Calculations on hexagonal YFI2 (space group P6_3/mmc) (+3% biaxial strain in the (11-20) plane) with rVV10 yield a lowest zone-center optical phonon frequency (negative if imaginary) of 11.42 cm-1.
With DFT (PBEsol), we obtain for rhombohedral BaCa2SeO6 (space group R-3) (+2% biaxial strain in the (0001) plane) a lowest zone-center optical phonon frequency (negative if imaginary) of 92.11 cm-1, a relative permittivity εr (electronic contribution, averaged over directions) of 3.904, a directionally averaged long-wavelength refractive index of 1.976 and a Δn (ne − no) of -0.016.
With HSE06 hybrid DFT, we obtain for orthorhombic ordered Cs0.25Rb0.5Na0.25F (space group Imm2) a lowest zone-center optical phonon frequency (negative if imaginary) of 13.07 cm-1.
With r2SCAN meta-GGA, we obtain for V2Ni2PtPd (space group Pmm2) (-0.5% biaxial strain in the (100) plane) a lowest zone-center optical phonon frequency (negative if imaginary) of 78.13 cm-1.
With HSE06 hybrid DFT, we obtain for rhombohedral ordered Cd0.6Zn0.4Te (space group R3m) (+1.5% uniaxial strain along [11-20]) a lowest zone-center optical phonon frequency (negative if imaginary) of 23.61 cm-1.
Calculations on ilmenite-type LiNbO3 (space group R-3) (+1.5% shear strain between [1-100] and [11-20]) with PET-OMat-S (machine-learned potential) yield a lowest zone-center optical phonon frequency (negative if imaginary) of 158.3 cm-1.
With optPBE-vdW, we obtain for trigonal ordered Rb0.5K0.5AuSe (space group P-3m1) a lowest zone-center optical phonon frequency (negative if imaginary) of 32.94 cm-1.
With r2SCAN meta-GGA, we obtain for Ru5Ge (space group P-3m1) (on the lattice of Fe5Ge) a lowest zone-center optical phonon frequency (negative if imaginary) of -122.8 cm-1.
With DFT (PBEsol), we obtain for trigonal NbWC (space group P3m1) a lowest zone-center optical phonon frequency (negative if imaginary) of 174.3 cm-1, a basal-plane resistivity due to electron-phonon scattering at 300 K of 11.85 μΩ-cm, a phonon resistivity ρph parallel to c at T = 300 K of 9.257 μΩ-cm, a dimensionless electron–phonon coupling λel-ph of 0.325 and a mean free path of electrons at 300 K of 10.31 nm.
With r2SCAN meta-GGA, we obtain for monoclinic CdZn2SeTe2 (space group P2) (+1.2% uniaxial strain along [010]) a lowest zone-center optical phonon frequency (negative if imaginary) of 28.02 cm-1.
Calculations on orthorhombic V5Ge (space group Cmmm) (at 15 GPa) with MACE-MPA-0 (machine-learned potential) yield a lowest zone-center optical phonon frequency (negative if imaginary) of 139.2 cm-1.
With DFT (PBEsol), we obtain for Ti2HfMoC4 (space group P2/m) a lowest zone-center optical phonon frequency (negative if imaginary) of 153.9 cm-1, a dimensionless electron–phonon coupling λel-ph of 0.734 and a mean free path of electrons at 300 K of 3.821 nm.
Calculations on orthorhombic Pb3SiO8 (space group Cmmm) with DFT (PBEsol) yield a lowest zone-center optical phonon frequency (negative if imaginary) of 34.40 cm-1.
With HISS, we obtain for Nb3B2 (space group P4/mbm) a lowest zone-center optical phonon frequency (negative if imaginary) of 206.2 cm-1.
Calculations on trigonal GaAl5SbAs5 (space group P3m1) with GFN1-xTB (tight binding) yield a lowest zone-center optical phonon frequency (negative if imaginary) of -35.87 cm-1.
With r2SCAN meta-GGA, we obtain for MgZn4Se2Te3 (space group R3m) (-1% uniaxial strain along [1-100]) a lowest zone-center optical phonon frequency (negative if imaginary) of 28.31 cm-1.
Calculations on rhombohedral barium titanate (+2.25% uniaxial strain along [11-20]) with r2SCAN meta-GGA yield a lowest zone-center optical phonon frequency (negative if imaginary) of 99.13 cm-1, a relative permittivity εr (electronic contribution, averaged over directions) of 5.179 and a directionally averaged long-wavelength refractive index of 2.276. Experimentally, unstrained BaTiO3 (P4mm) has a refractive index of 2.365 (at 546 nm). Experimentally, unstrained BaTiO3 (tetragonal perovskite, P4mm) has an electronic permittivity of 5.3 (single crystal, ellipsometry).
With PET-OMat-S (machine-learned potential), we obtain for MnP-type PdSi (space group Pnma) a lowest zone-center optical phonon frequency (negative if imaginary) of 81.82 cm-1.
With r2SCAN meta-GGA, we obtain for tetragonal SrTiSb (space group I4/mmm) (+0.5% biaxial strain in the (110) plane) a lowest zone-center optical phonon frequency (negative if imaginary) of 79.16 cm-1.
With DFT (PBEsol), we obtain for rhombohedral Ca2FeAgO6 (space group R-3) (on the lattice of Sr2FeAgO6) a lowest zone-center optical phonon frequency (negative if imaginary) of 62.72 cm-1.
Calculations on monoclinic MnCoP4 (space group P2/m) with r2SCAN meta-GGA yield a lowest zone-center optical phonon frequency (negative if imaginary) of 194.1 cm-1.
With DFT (PBEsol), we obtain for Mg6SnO8 (space group Fm-3m) a lowest zone-center optical phonon frequency (negative if imaginary) of 174.7 cm-1, a relative permittivity εr (electronic contribution, averaged over directions) of 3.337, a direction-averaged lattice contribution to the thermal conductivity at 300 K of 10.55 W/m-K, a lattice thermal conductivity (κxx + κyy + κzz)/3 at 300 K with one isotope per element of 10.81 W/m-K, a directionally averaged long-wavelength refractive index of 1.827 and a Δn (ne − no) of 0.000.
With DFT (PBEsol), we obtain for TiHf2NbC2 (space group Pm) a lowest zone-center optical phonon frequency (negative if imaginary) of 129.3 cm-1, a dimensionless electron–phonon coupling λel-ph of 0.355 and a mean free path of electrons at 300 K of 5.205 nm.
With SevenNet-l3i5 (machine-learned potential), we obtain for tetragonal Ti4Cr (space group I4/m) a lowest zone-center optical phonon frequency (negative if imaginary) of 77.47 cm-1.